ordered Sc0.5In0.5N (space group R-3m)
functional: r²SCAN
enthalpy of formation: -1.03 eV/atom

CsMgCl3 (space group R-3m)
functional: PBE
calculated min. direct gap: 5.286 eV
expt.: CsMgCl3 (P63/mmc): band gap = 8.5 eV

bcc Ti
functional: r²SCAN
remark: doubtful: the cell is unstable against strain in DFT
elastic tensor component C11: 86.45 GPa
elastic tensor component C12: 124.9 GPa
elastic tensor component C44: 42.51 GPa

GeSiN2O (space group Cm), -1.5% uniaxial strain along [010]
functional: GLLB-SC
calculated min. direct gap: 5.691 eV

Sc2VN3 (space group P-3m1), +3.6% uniaxial strain along [11-20], other dimensions held
functional: PBE
electronic DOS in a window of about ±0.2 eV centered on the Fermi energy: 0.294 states/eV per atom

ZnHgSTe (space group Pmm2), +4.5% shear strain between [100] and [001]
functional: PET-OMat-S+D3(BJ) (machine-learned potential)
strain energy per atom: 4.163 meV/atom
shearing stress: 1.113 GPa

Ba2SrO3 (space group P-3m1)
functional: SevenNet-l3i5 (machine-learned potential)
Hill shear modulus: 39.49 GPa
isotropic Young's modulus in the Voigt–Reuss–Hill (VRH) scheme: 100.3 GPa
elastic tensor component C11: 122.2 GPa
elastic tensor component C12: 46.51 GPa
elastic tensor component C13: 46.98 GPa
elastic tensor component C33: 131.8 GPa

TiSnSe4 (space group P3m1)
functional: LDA
atomic volume: 22.8 Å³ per atom

MgBrI (space group P3m1), +1.6% uniaxial strain along [11-20], other dimensions held
functional: GLLB-SC
calculated band gap Eg: 5.67 eV

GeSi2O6 (space group C222)
functional: PBE0@PBE
calculated band gap Eg: 7.33 eV

Bi2S3 (space group R-3m)
functional: PBE+D3(BJ)
calculated band gap Eg: 0.57 eV
expt.: Bi2S3 (Pnma): band gap = 1.3 eV (298 K)

zinc-blende InP (space group F-43m)
functional: GW (G0W0 from PBE)
calculated band gap Eg: 1.02 eV
expt.: band gap = 1.29 eV (zinc-blende)